With HSE06, we obtain for Si₃CS₈ (C2, No. 5) a volume of 24 Å³ per atom. Calculations on L21 MnCo₂Al with r2SCAN yield a volume of 11 Å³ per atom. With GFN1-xTB (tight binding), we obtain for SiGe (P4̄m2, No. 115) (+1.5% (100) biaxial strain) a volume of 24 Å³ per atom. Calculations on FeCdSn5 (Ama2) with optPBE-vdW yield a volume of 25 Å³ per atom. With HSE06, we obtain for Cs₃Tl₂GaO₆ (C2/m, No. 12) a volume of 17 Å³ per atom. Experiment gives TiPd (Pm-3m) a volume of 16.08 Å³/atom (diffraction). With MEAM (force field), we obtain for B2 TiPd (Pm3̄m, No. 221) a volume of 16 Å³ per atom. Calculations on GaTaO₄ (Imm2, No. 44) with HSE06 yield a volume of 11 Å³ per atom. With HSE06, we obtain for Hf₂NiSi₂ (C2/m, No. 12) (+1.2% (001) biaxial strain) a volume of 16 Å³ per atom. With r2SCAN-L, we obtain for MgIrNiGa (F4̄3m, No. 216) a volume of 14 Å³ per atom. Calculations on RbScGaF₇ (Amm2, No. 38) with PBEsol yield a volume of 13 Å³ per atom. Calculations on CrCo₃ (I4/mmm, No. 139) with MEAM (force field) yield a volume of 11 Å³ per atom. With r2SCAN, we obtain for Ag₂CoSnS₄ (I4̄, No. 82) (-0.5% (001) biaxial strain) a volume of 22 Å³ per atom. With r2SCAN+SOC, we obtain for La₂TaPt₄Si₃ (P4̄m2, No. 115) a volume of 19 Å³ per atom. With PBEsol, we obtain for SrLaAgSe₃ (C2/m, No. 12) (-1.5% (010) biaxial strain) a volume of 26 Å³ per atom. With PBEsol, we obtain for Na₂LiCa₆N₃Se₃ (C2/m, No. 12) a volume of 19 Å³ per atom. With HSE06, we obtain for Sn₆N₆TeS₂ (P3̄1m, No. 162) a volume of 16 Å³ per atom. With AM05, we obtain for Mg₃Cd₃Se₄Te₂ (P3m1, No. 156) a volume of 30 Å³ per atom. Calculations on Hf2FePtSb2 (I-42d) (+1.2% biaxial strain in the (001) plane) with PBEsol yield a volume of 20 Å³ per atom. Calculations on Ag₂Cu₄Pt (Imm2, No. 44) with PBEsol yield a volume of 13 Å³ per atom. Calculations on Hf₂Se₃ (C2/m, No. 12) with LDA yield a volume of 21 Å³ per atom. With MEAM (force field), we obtain for Cr₃FeCo₄ (I4/mmm, No. 139) a volume of 11 Å³ per atom. With PBEsol, we obtain for Co₂Pd₂Ni₃ (R3m, No. 160) a volume of 12 Å³ per atom. With HSE06, we obtain for Hf₃ZrSi₂Te₂ (P3m1, No. 156) a volume of 22 Å³ per atom. In experiments on unstrained Ga2Se2Te (I41md), the volume is 28.26 Å³/atom (diffraction). With r2SCAN, we obtain for Ga₂Se₂Te (I4₁md, No. 109) (+1.5% (001) biaxial strain) a volume of 30 Å³ per atom. With GFN1-xTB (tight binding), we obtain for ZrPtS₄ (I4₁md, No. 109) a volume of 21 Å³ per atom. As measured, unstrained ZnS (8-layer polytype, P63mc) has a volume of 19.71 Å³/atom (diffraction). With r2SCAN, we obtain for ZnS (P3m1, No. 156) (-1% (101̄0) biaxial strain) a volume of 19 Å³ per atom. Calculations on Hg₂STe (Pmc2₁, No. 26) with vdW-DF3-opt2 yield a volume of 31 Å³ per atom. Calculations on HfBi (P213) with r2SCAN yield a volume of 24 Å³ per atom. With MACE-MPA-0 (machine-learned potential), we obtain for Zr₅Ge₃ (P6₃/mcm, No. 193) (at 12 GPa) a volume of 18 Å³ per atom. With SevenNet-l3i5 (machine-learned potential), we obtain for NaInO2 (R-3m) (-0.8% uniaxial strain along [1-100]) a volume of 13 Å³ per atom. Calculations on WRu₃ (Imm2, No. 44) (-3% strain applied along the [001] axis) with r2SCAN yield a volume of 14 Å³ per atom. Calculations on Sn₂GeS₃ (C2/c, No. 15) with PBEsol yield a volume of 22 Å³ per atom.